Benchmark for Ni8Bi8SI (P4)

Volume
- calculated, r2SCAN: 23 Å³/atom
- calculated, r²SCAN+rVV10: 22.23 Å³/atom
- calculated, PBE: 23.4 Å³/atom
- measured: 22.27 Å³/atom (293 K, diffraction)